First-principles data

At the PET-OMat-S+D3(BJ) (machine-learned potential) level, In3Al3Sb5P [Cm] shows an energy of mixing from InAlSb2 and InAlP2 in the R3m structure of 7.318 meV/atom.
At the SevenNet-0 (machine-learned potential) level, YVRu2 [P4/mmm] shows a formation energy of -0.29 eV/atom.
At the DFT-LDA level, a (101) film of BaFe2As2 (about 8 Å thick, with Bi for the outermost As) (remark: doubtful: the cells may be in different spin or electronic states, so their differences needn't come from the stated change) shows a work function of 3.77 eV.
According to r2SCAN meta-GGA, a neutral Sb vacancy (V_Sb) in GaSb [I-4m2] (32-atom cell) has a density of states within about 0.4 eV of the Fermi level of 0.395 states/eV per atom.
At the HSE03 level, a neutral Se vacancy (site 1 of 6) in a sheet of BiSb3Se6 (20-atom cell) shows an ionization potential of 5.04 eV.
According to DFT (PBEsol), InAl3PAs3 [Cm] has a lattice constant a of 8.108 Å, a lattice constant b of 8.092 Å and a lattice constant c of 6.993 Å.
At the DFT-LDA level, GaBP2 [P-4m2] shows a theoretical band gap of 0.21 eV.
According to DFT (PBEsol), K4CdAs2 [R-3m] has a formation energy of -0.39 eV/atom.
At the DFT (PBE) level, the (010) surface plane of HfTiN [Cmmm] (11.3 Å film) shows a surface energy of 2.57 J/m2.
According to AM05, the (010) surface of NbW2Mo2 [Fmm2] (4.5 Å film) has a density of states within about 0.2 eV of the Fermi level of 0.907 states/eV per atom.
According to DFT-LDA, the (100) surface plane of ordered Ge0.5Si0.5O2 [P-42_1m] (8.6 Å film) has a theoretical smallest direct gap of 2.868 eV.
According to DFT (PBEsol), the (100) surface plane of Ga3As2Sb [Imm2] (8.3 Å film) has an ionization potential of 4.84 eV.
According to DFT (PBEsol), the (001) surface plane of LuGaO3 [C2/m] (6.0 Å film) has a surface energy of 1.42 J/m2.
At the DFT-LDA level, the (100) surface of In [I4/mmm] (8.4 Å film) (remark: doubtful) shows a density of states within about 0.2 eV of the Fermi level of 0.373 states/eV per atom.
At the PBE0@PBE level, GeSi2O6 [C2] shows a theoretical widest gap near the Fermi level of 7.281 eV and a theoretical gap between filled and empty levels of 7.281 eV.
At the PW91 level, a neutral Ge vacancy (V_Ge) in zinc-blende Si0.5Ge0.5 (32-atom cell) (remark: doubtful: the moment doesn't fit the electron count, so bands are partly filled on this k-mesh) shows a theoretical gap between filled and empty levels of 0.000 eV.
According to rev-vdW-DF2, a sheet of 2H-WTe2 [P63/mmc] (4 layers) has a cleavage energy of 0.38 J/m2.
At the PBE+D3(BJ) level, Zn2NCl [R3m] shows a bulk modulus of 49 GPa.
At the HSE06 hybrid DFT level, a neutral O vacancy (V_O) (site 2 of 2) in CoBi2SnO6 [R3] (30-atom cell) shows a theoretical gap between filled and empty levels of 1.706 eV, a net spin moment of the cell of 9 μB and a largest spin moment on one atom of 2.719 μB.
At the PBE+D3 level, Au3PS3 [R3c] (remark: doubtful) shows an electron effective mass of 0.38 m_e.
According to GLLB-SC, a two-dimensional structure of 4H-GaSe (2 layers) has a theoretical smallest direct gap of 2.487 eV. In experiments on GaSe (P63mc), the band gap is 3.5 eV (film, 1 layer, 77 K, scanning tunnelling spectroscopy).
According to HSE06@PBE, the (001) surface plane of BaCO3 [Pnma] (8.9 Å film) has an electron affinity of 0.56 eV.
According to DFT-LDA, the (110) surface plane of BaHg [Pm-3m] (17.3 Å film) has a density of states within about 0.2 eV of the Fermi level of 0.810 states/eV per atom.
At the PET-OMAD-S (machine-learned potential) level, InAgTe2 [P-421m] shows a formation energy of -0.11 eV/atom. Experiment gives InAgTe2 (I-42d) a formation enthalpy of -115.1 kJ/mol (powder, 298 K, solid-state EMF at 420-489 K).